crystal  space group  observed  method  result
1T-HfSe2  P-3m1  band gap 1.31 eV (20 K, transmittance and thermoreflectance)  HSEsol  computed band gap 0.85 eV
ordered Cu₂Sb₀.₂₅As₀.₇₅  Amm2, #38  -  DFT (LDA)  density of states within about 0.4 eV of the Fermi level 0.317 states/eV per atom